formula; symmetry; case; method; remark; result; measured
GdSc₂ZnN; P4/mmm; pressurized to 2.5 GPa; PBEsol; -; magnetic moment per atom 1.49 μB per atom; -
TlInF₆; R3̄; -; PBEsol; -; "C33 53.17 GPa; C44 31.39 GPa; Voigt-Reuss-Hill Poisson ratio ν_VRH 0.143; speed of sound (longitudinal, polycrystalline) 2.591 km s⁻¹; v_t (polycrystal) 1.672 km s⁻¹; elastic Debye temperature θ_D 218.5 K"; -
alpha-NbO2; I41/a; -; PBEsol; -; computed band gap 0.40 eV; band gap = 0.88 eV
W₂ReS₄Te₂; P3m1; -; LDA; -; density of states N(E) averaged over approximately E_F ± 0.2 eV 0.235 states/eV per atom; -
C16H12N8S2; P-1; -; r²SCAN+D3(BJ); -; enthalpy of formation 0.05 eV atom⁻¹; -
Au₃Ge; Pmmn; -; AM05; -; computed band gap 0.00 eV; -
Nb₂Ni; Fmmm; Fmm2 atomic arrangement; optPBE-vdW; -; "density of states N(E) averaged over approximately E_F ± 0.4 eV 0.901 states/eV per atom; energy relative to the ordered Fmmm structure 0.000 meV atom⁻¹"; -
HfTi₇O₁₆; P1; -; r2SCAN; -; atomic volume 11.0 Å³/atom; -
HfCdMg₂; P4/mmm; lattice parameters set to TiCdMg₂ values; PBEsol; -; "C13 70.77 GPa; C33 119.9 GPa; C44 66.93 GPa; Voigt-Reuss-Hill Poisson ratio ν_VRH 0.342"; -
BiVCl₆; R3̄; ε_[0001] = +1%, uniaxial; PBEsol; -; "density of states N(E) averaged over approximately E_F ± 0.2 eV 0.695 states/eV per atom; spin polarization near the Fermi level 100 %; maximum atom-resolved spin moment 1.805 μ_B; strain energy 0.272 meV atom⁻¹; σ (uniaxial, tension positive) 0.383 GPa"; -
bcc Ta; -; -0.5% biaxial strain parallel to (111); PBEsol; -; atomic volume 17.6 Å³/atom; unstrained Ta (Im-3m): volume = 18.01 Å³/atom (diffraction)
LaScO₃; Imma; lattice parameters set to LaYO₃ values; HSE06; -; computed minimum direct band gap 5.179 eV; unstrained LaScO3 (Pnma): band gap = 6.0 eV (onset of optical conductivity)
pyrite-type GeN₂; -; ε_biax = +1% in the (001) plane, all other strains zero; PET-OMAD-S (machine-learned potential); -; "strain energy 3.152 meV atom⁻¹; ⟨σ_∥⟩ (tension positive) 5.893 GPa"; -
GeSb₂Te₄; R3̄m; +1.5% biaxial strain parallel to (0001); r2SCAN; -; "cell length a 4.359 Å; c lattice constant 38.58 Å; calculated density 6.487 g/cm3; mean nearest-neighbour (NN) spacing 3.020 Å; shortest center-to-vertex distance in the Sb coordination polyhedron 3.049 Å; largest Sb–ligand distance in the first coordination shell 3.161 Å"; "unstrained GeSb2Te4 (21-layer polytype, R-3m): a = 4.252, c = 41.13 Å (powder, X-ray diffraction); unstrained GeSb2Te4 (stable, layered, R-3m): density = 6.467 g/cm³ (calculated from lattice parameters)"
Ni2CoAl4; P4/mmm; -; WC; -; "density of states N(E) averaged over approximately E_F ± 0.2 eV 0.599 states/eV per atom; spin polarization near the Fermi level -13.70 %; maximum atom-resolved spin moment 0.495 μ_B"; -
Co₂Sn₃; P4̄c2; ε_biax = +2% in the (001) plane, all other strains zero; PBEsol; doubtful; magnetic moment per atom 0.23 μB per atom; -